DFT results

According to DFT-LDA, a rhombohedral ordered Mg0.5Zn0.5O(11-20) slab (R3m) (film 6.4 angstroms in thickness) has a mean nearest-neighbour distance of 1.884 Å, a geometric slab thickness excluding atomic radii of 4.807 Å and a minimum nearest-neighbour distance of 1.834 Å.
According to RPBE, scheelite-type PbWO4 (I41/a) has a calculated minimum direct band gap of 3.085 eV. Experimentally, it has an optical gap of 3.8 eV (Urbach fit of room-temperature absorption edge).
According to DFT (PBE), Co substituting for Au in Au (Fm-3m) (1 in 27) has a density of states within about 0.4 eV of the Fermi energy of 0.459 states/eV per atom, a DOS spin polarization near EF of -25.55 %, a net spin magnetisation per cell of 2.198 Bohr magnetons and a maximum atom-resolved spin moment of 2.050 Bohr magnetons.
According to MACE-MPA-0 (machine-learned potential), a (100)-oriented surface of tetragonal WPt3 intermetallic (I4/mmm) (film 3.9 angstroms in thickness) has a surface energy σ of 1.96 J/m².
According to SCAN, W2Mo3Si3 (Ibam) has a density of states within about 0.4 eV of the Fermi energy of 0.552 states/eV per atom.
According to PBE+D3(BJ), a tetragonal bismuth oxytelluride(101) slab (I4/mmm) (film 3.8 angstroms in thickness) has an ionisation energy of 4.80 eV.
According to WC, Hf3ZrN4 (Pmmm) has a density of states within about 0.4 eV of the Fermi energy of 0.299 states/eV per atom.
According to rev-vdW-DF2, 2H-tungsten ditelluride has a lattice parameter along the a axis of 3.540 Å, a c of 14.17 Å, a crystal density of 9.480 g/cm^3, a mean nearest-neighbour distance of 2.734 Å and a mean interlayer distance of 7.085 Å. As measured, WTe2 (Pmn21) has a density of 9.43 g/cm³.
At the DFT (PBEsol) level, monoclinic scandium niobate (Pc) shows a V/N of 10.7 A^3/atom.
According to DFT (PBEsol), a neutral P-on-Al antisite in Al2NP (R-3m) (28-atom cell) has a density of states within about 0.4 eV of the Fermi energy of 0.194 states/eV per atom.
At the DFT (PBEsol) level, a (11-20)-oriented surface of trigonal CdHg2S3 (cadmium mercury sulfide) (P3m1) (film 8.3 angstroms in thickness) shows an ionisation energy of 5.67 eV.
At the MEAM (force field) level, a 2H-silver(0001) slab (film 14.4 angstroms in thickness) shows a surface energy σ of 0.82 J/m². Experimentally, Ag (Fm-3m) has a mean surface energy of 1.12 J/m² (polycrystal).
At the r2SCAN meta-GGA level, neutral Se on the Mo site (site 1 of 3) in orthorhombic ordered W0.25Mo0.75Se2 (Pmm2) (24-atom simulation cell) (remark: doubtful: the moment doesn't fit the electron count, so bands are partly filled on this k-mesh) shows a calculated max. energy gap near EF of 0.288 eV and a calculated E_gap (HOMO-LUMO) of 0.000 eV.
At the DFT (PBE) level, a neutral O vacancy (site 2 of 4) in VTa2NbO8 (Cmm2) (24-atom cell, from the pure elements) shows a defect formation energy of 6.11 eV.
At the DFT (PBE) level, an atomically thin sheet of trigonal CuSb2GaSe5 (P3m1) (2 monolayers) shows a density of states within about 0.2 eV of the Fermi energy of 0.205 states/eV per atom.
At the DFT (PBEsol) level, a hcp lead(0001) slab (film 8.9 angstroms in thickness) (remark: doubtful) shows a density of states within about 0.2 eV of the Fermi energy of 0.934 states/eV per atom.
According to PBE0@PBE, a (11-20)-oriented surface of greenockite (cadmium sulphide) (film 4.2 angstroms in thickness) has an EA of 3.25 eV. Experiment gives CdS (P63mc) an electron affinity of 4.8 eV (single crystal, photoemission).
According to SevenNet-0 (machine-learned potential), a rhombohedral bismuth(11-20) slab (film 6.9 angstroms in thickness) has a surface energy σ of 0.28 J/m². Experimentally, Bi (phase not stated) has a mean surface energy of 0.501 J/m² (509 to 518 K).
At the DFT (PBE) level, a (0001)-oriented surface of rhombohedral Cu4Al intermetallic (R-3m) (film 10.4 angstroms in thickness) shows a mean nearest-neighbour distance of 2.560 Å, a geometric slab thickness excluding atomic radii of 8.247 Å and a minimum nearest-neighbour distance of 2.553 Å.
At the DFT (PBEsol) level, tetragonal RbAgF3 (rubidium silver fluoride) (I4/mcm) shows a density of states within about 0.4 eV of the Fermi energy of 0.267 states/eV per atom.
At the DFT (PBEsol) level, a (100)-oriented surface of tetragonal Sr2TiSnO6 (strontium titanium tin oxide) (I4/m) (film 11.2 angstroms in thickness) shows an EA of 3.60 eV.
According to PBE+D3, the neutral Se self-interstitial in trigonal ordered InSe0.75S0.25 (P3m1) (32-atom cell, μi = μi(pure element)) (remark: doubtful: it includes the strain energy of another functional's geometry) has a defect formation energy of 2.16 eV.
According to SevenNet-0 (machine-learned potential), trigonal GeSi2C2Sn (P3m1) has a bulk modulus K of 101 GPa.
According to DFT (PBEsol), halite (sodium chloride) has a V/N of 21.9 A^3/atom. Experimentally, it has a volume of 22.43 Å³/atom (298 K, diffraction).
According to r2SCAN meta-GGA, Sc-site Ca (site 2 of 3) in trigonal ScYN2 (scandium yttrium nitride) (P3m1) (sublattice concentration 1/9) (remark: doubtful: it includes the strain energy of another functional's geometry) has a substitution energy of 3.18 eV.
According to r2SCAN+D3(BJ)-ATM, a neutral missing S atom (next to 2 Sn) in orthorhombic SrSnS3 (strontium tin sulfide) (Pnma) (40-atom cell, μi = μi(pure element)) (remark: doubtful: it includes the strain energy of another functional's geometry) has a defect formation energy of 2.08 eV.
At the DFT (PBEsol) level, a slab cut parallel to the (001) plane of Ta3Ge2Si4 (~13 Å thick ({0001} of the parent hexagonal lattice), outermost Si replaced by Sn) shows a density of states within about 0.2 eV of the Fermi energy of 0.629 states/eV per atom.
According to DFT (PBE), the (010) surface of BaPb (Cmcm) (6.5 Å film) has a surface energy σ of 0.23 J/m².
At the DFT-LDA level, an atomically thin sheet of rhombohedral SnBiSbTe4 (R3m) (1L) (remark: doubtful) shows an ionisation energy of 5.16 eV.
According to DFT (PBEsol), cubic LiAg3 intermetallic (Pm-3m) has a V/N of 16.0 A^3/atom.
At the MACE-MPA-0 (machine-learned potential) level, rhombohedral SrZrO2 (strontium zirconium oxide) (R3m) shows a V/N of 18.1 A^3/atom.
According to DFT (PBEsol), a neutral missing In atom (site 1 of 3) in rhombohedral ordered In0.75Ga0.25Sb (R3m) (32-atom cell, μi = μi(pure element)) has a defect formation energy of 2.06 eV.